Computed values

As measured, unstrained Y2Ru2O7 (Fd-3m) has an ordered moment of 1.36 μB (for Ru, roughly, by neutron scattering). At the r2SCAN level, Y2Ru2O7 (Fd-3m) (-1% uniaxial strain along [001]) shows a density of states within about 0.4 eV of the Fermi level of 0.240 states/eV per atom, a spin polarisation near the Fermi level of -94.10 %, a largest spin moment on one atom of 1.603 μB, an energy relative to the unstrained cell of 1.029 meV/atom and a uniaxial stress, positive in tension of -2.522 GPa.
At the r2SCAN level, Zn$_4$CuCaBaGe$_3$ (P$\bar{4}$m2, tetragonal) (+3% (001) biaxial strain, out-of-plane dimension fixed) shows a density of states within about 0.4 eV of the Fermi level of 0.327 states/eV per atom, an energy relative to the unstrained cell of 14.35 meV/atom and a mean in-plane stress, positive in tension of 3.589 GPa.
At the rVV10 level, TaPd$_3$TeSe$_7$ (Pm, monoclinic) ([001] axis strained uniaxially by -2.4%) shows a density of states within about 0.4 eV of the Fermi level of 0.468 states/eV per atom, an energy relative to the unstrained cell of 2.382 meV/atom and a uniaxial stress, positive in tension of -1.454 GPa.
According to rev-vdW-DF2, Al6Te7Se (Pm) (at 2 GPa) has a density of states within about 0.4 eV of the Fermi level of 0.207 states/eV per atom.